We ran DFT-PBEsol on half-Heusler NbFeBi (F-43m) and found that its volume is 18 Å³ per atom.

In the lab, unstrained BN (F-43m) shows a volume of 5.91 Å³/atom (diffraction). We ran PBEsol+D3(BJ) on c-boron nitride ((001) biaxial strain, ε = -0.5%) and found that its volume is 6 Å³ per atom.

In the lab, AgPt3 (Pm-3m) shows a volume of 14.83 Å³/atom (diffraction). We ran MACE-MPA-0 (machine-learned potential) on L1₂-ordered AgPt₃ and found that its volume is 16 Å³ per atom.

We ran DFT-PBEsol on Ga₂InP₃ (I4̄m2) and found that its volume is 22 Å³ per atom.

We ran PET-MAD-S 1.6+D3(BJ) (machine-learned potential) on ordered Mg₀.₅Cd₀.₅Te (P3m1) and found that its volume is 34 Å³ per atom.

Experimentally, HgSe (F-43m) has a volume of 28.07 Å³/atom (diffraction). When zinc-blende mercury(II) selenide (F4̄3m) is calculated with Stillinger-Weber (force field), the volume is 28 Å³ per atom.

In the lab, BAsO4 (I-4) shows a volume of 11.26 Å³/atom (diffraction). When cristobalite-type boron arsenate is calculated with DFT-PBEsol, the volume is 12 Å³ per atom.

We ran PBEsol+D3(BJ) on ordered AlSe₀.₅S₀.₅ (R3m) and found that its volume is 22 Å³ per atom.

Experimentally, unstrained SiC (R3m) has a volume of 10.33 Å³/atom (diffraction). We ran r2SCAN+rVV10 on carborundum (P6̄m2) ((0001) biaxial strain, ε = -1.5%) and found that its volume is 14 Å³ per atom.

In the lab, IrY (Pm-3m) shows a volume of 19.65 Å³/atom (diffraction). We ran DFT-PBEsol on B2 IrY (Pm3̄m) and found that its volume is 19 Å³ per atom.

We ran DFT (r2SCAN) on ScAuC (P63mc) and found that its volume is 15 Å³ per atom.

When AlN (P63mc) is measured, the volume is 10.43 Å³/atom (diffraction). We ran DFT (r2SCAN) on 2H-aluminium nitride and found that its volume is 10 Å³ per atom.

We ran DFT-PBE on AgCu₂Sn (P6̄m2) and found that its volume is 18 Å³ per atom.

We ran SCAN on NbVC (P3m1) and found that its volume is 12 Å³ per atom.

We ran GFN1-xTB (tight binding) on ordered Sn₀.₂₅Si₀.₂₅Ge₀.₅ (P4̄m2) and found that its volume is 25 Å³ per atom.

Measurements on ZrC (Fm-3m) at ambient pressure find a volume of 12.98 Å³/atom (298 K, diffraction). We ran DFT (r2SCAN) on rock-salt ZrC (Fm-3m) (at 6 GPa) and found that its volume is 13 Å³ per atom.

In the lab, BaCu2S2 (Pnma) shows a volume of 19.51 Å³/atom (diffraction). When beta-BaCu₂S₂ is calculated with CHGNet 0.3.0 (machine-learned potential), the volume is 19 Å³ per atom.

When unstrained Ag (Fm-3m) is measured, the volume is 17.05 Å³/atom (293 K, diffraction). When fcc metallic silver ((001) biaxial strain, ε = +1.5%) is calculated with PBEsol+SOC (remark: doubtful: the k-mesh, or the interpolation on it, may be too coarse), the volume is 17 Å³ per atom.

We ran PET-OMAD-S (machine-learned potential) on BeCdSeTe (P3m1) and found that its volume is 25 Å³ per atom.

We ran DFT-PBE on CuNbRhRu (P4mm) and found that its volume is 15 Å³ per atom.

When niobium hemicarbide (P3̄m1) (at 3 gigapascals) is calculated with DFT (r2SCAN), the volume is 14 Å³ per atom.

As measured, unstrained CaF2 (Fm-3m) has a volume of 13.59 Å³/atom (298 K, diffraction). We ran DFT-PBEsol on calcium difluoride (Fm3̄m) (under uniaxial strain of +1.5% in the [001] direction) and found that its volume is 13 Å³ per atom.

In the lab, Ba (Im-3m) shows a volume of 62.50 Å³/atom (5 K, diffraction). When elemental barium (Im3̄m) is calculated with DFT (LDA), the volume is 54 Å³ per atom.

When PtV3 (Pm-3n) is measured, the volume is 13.89 Å³/atom (diffraction). We ran DFT (r2SCAN) on A15 PtV₃ and found that its volume is 14 Å³ per atom.

In the lab, LuB2 (P6/mmm) shows a volume of 11.26 Å³/atom (diffraction). We ran DFT-PBEsol on AlB2-type lutetium diboride and found that its volume is 11 Å³ per atom.

When ordered Cd₀.₅Zn₀.₅Se (R3m) is calculated with DFT-PBEsol, the volume is 25 Å³ per atom.

In experiments on unstrained NaNO2 (Imm2), the volume is 13.83 Å³/atom (diffraction). When ferroelectric sodium nitrite ((010) biaxial strain, ε = -0.5%) is calculated with DFT-PBEsol, the volume is 13 Å³ per atom.

Experiment gives unstrained CuRhO2 (R-3m) a volume of 11.71 Å³/atom (diffraction). When delafossite CuRhO2 (R-3m) (+0.8% biaxial strain in the (0001) plane) is calculated with DFT-PBEsol, the volume is 12 Å³ per atom.

Experiment gives Li3Sb (Fm-3m) at ambient pressure a volume of 17.64 Å³/atom (diffraction). When Li3Sb (Fm-3m) (at 1.5 GPa) is calculated with DFT (r2SCAN), the volume is 17 Å³ per atom.

When sodium lanthanum disulfide (R3̄m) is calculated with revTPSS, the volume is 25 Å³ per atom.

When Ba3Sr5 (I4/mmm) is calculated with AM05 (remark: doubtful: it relaxed to a cell whose proportions differ from the given one's by over 8%), the volume is 50 Å³ per atom.

We ran EAM (force field) on W2Ta (P-3m1) and found that its volume is 16 Å³ per atom.